DFT results

1. strontium calcium chloride SrCaCl4 (Cmmm, orthorhombic): LDA calculated energy gap 5.12 eV
2. lithium indium carbide LiInC (F-43m, cubic): PBEsol calculated energy gap 0.16 eV
3. Zr4N (Cmmm): HISS calculated energy gap 0.00 eV
4. TaNbSi2C4 (P3m1, trigonal): rVV10 calculated energy gap 0.00 eV
5. anti-ThCr2Si2-type Gd2BiO2, +1% strain along [001], no Poisson relaxation: PBEsol calculated energy gap 0.00 eV
6. rhodium silver antimonide Rh3Ag2Sb (P-3m1, trigonal): r²SCAN+SOC calculated energy gap 0.00 eV
7. In2Al3N3P2 (R3m, rhombohedral), in the Ga2Al3N3P2 lattice: r²SCAN calculated energy gap 0.00 eV
8. Al5P3AsSb (R3m): HSE06 calculated energy gap 0.74 eV
9. Hg2Zn3S2Te3 (Imm2), -1% uniaxial strain along [100]: HSE12+SOC calculated energy gap 0.78 eV
10. Ba2CN2Br2 (C2/m, monoclinic), under biaxial strain of -1% in the (001) plane: DD-RSH-CAM+SOC calculated energy gap 6.44 eV
11. barium antimonide Ba2Sb (Fm-3m, cubic), in the Ba2As lattice: HSEsol calculated energy gap 0.00 eV
12. zinc-blende GaSb (F-43m), +3% biaxial strain in the (110) plane: r²SCAN+D4 calculated energy gap 0.00 eV; vs experimental value: unstrained GaSb (F-43m): band gap 0.67 eV